Calculated properties

formula & space group & theory & result & expt. \\
\hline
tetragonal ReW$_{2}$B$_{2}$ & P4/mnc & DFT (r2SCAN) & net magnetic moment 0.00 μB/atom & - \\
Li2CaGe & Fm-3m & DFT (r2SCAN) & density 2.94 g/cm³; cohesive energy 2.77 eV/atom & - \\
cubic Hg$_{3}$C$_{2}$H$_{2}$ & I2$_{1}$3 & an optimally tuned hybrid with spin-orbit coupling & computed band gap 5.23 eV & - \\
monoclinic Si$_{2}$O$_{4}$N & Cm & DFT (r2SCAN) & volume 15.3 Å³/atom & - \\
LuRh2In & Fm-3m & DFT (r2SCAN) & bulk modulus 154 GPa & - \\
monoclinic BiRb$_{2}$CsF$_{6}$ & P2$_{1}$ & DD-r2SCANH with spin-orbit coupling & computed band gap 8.14 eV & - \\
rhombohedral Re$_{2}$CdLi$_{2}$N$_{6}$ & R3 & DFT (PBE) & computed band gap 1.18 eV & - \\
tetragonal PbTl$_{2}$OF$_{2}$ & P4/nmm & r2SCAN+rVV10 & computed band gap 1.71 eV & - \\
orthorhombic HfK$_{2}$Te$_{3}$ & Cmc2$_{1}$ & DFT (PBE) & density 4.30 g/cm³; cohesive energy 3.54 eV/atom & - \\
tetragonal AlLi$_{2}$NaF$_{6}$ & I4$_{1}$/acd & PBE0 & net magnetic moment 0.00 μB/atom & - \\
orthorhombic AlPd$_{2}$Lu & Cmcm & DFT (r2SCAN) & net magnetic moment 0.00 μB/atom & - \\
monoclinic AuCuK$_{2}$Cl$_{6}$ & P2$_{1}$/c & HSEsol & volume 26.3 Å³/atom & - \\
K4Mn3F12 & Cmmm & DFT (PBE) & volume 15.7 Å³/atom & K4Mn3F12 (I41/amd): volume = 14.97 Å³/atom (diffraction) \\
cubic ZrCo$_{2}$Ge & Fm$\bar{3}$m & DFT (r2SCAN) & largest atomic moment 1.21 μB; magnetisation 0.42 T; size of the spin polarisation at Fermi level 100 %; lead of parallel spins over the best other order 140 meV per magnetic atom & - \\
monoclinic TbTl$_{4}$Te$_{5}$ & C2/m & r2SCAN+rVV10 & density 7.97 g/cm³; energy above competing phases 71 meV/atom; states at Fermi level 0.22 per eV per atom & - \\
monoclinic RbGeCl$_{3}$ & P2$_{1}$/m & DFT (PBE) & volume 34.5 Å³/atom & volume = 30.86 Å³/atom (diffraction) \\